DFT results

Compound	Space group	Functional	Remark	Result	experiment
γ′-Ni3Al	Pm-3m	BEEF-vdW	-	spin moment of Ni 0.29 μB	ordered moment 0.075 μB (cubic Cu3Au type (L1_2), for Ni, magnetisation)
MgNi3C	Pm-3m	HSE06+D3	-	spin moment of Ni 0.26 μB	-
B$_2$Nd$_3$Ni$_{13}$	No. 191	HSE	4f moments left out	spin moment of Ni 0.81 μB	-
Cr$_2$NiO$_4$	No. 227	r²SCAN	-	spin moment of Ni 1.57 μB; spin moment of Cr 2.37 μB	Cr2NiO4 (Fddd): ordered moment 1.83 μB (for Ni, 2 K, neutron powder diffraction), ordered moment 1.49 μB (for Cr, 2 K, neutron powder diffraction)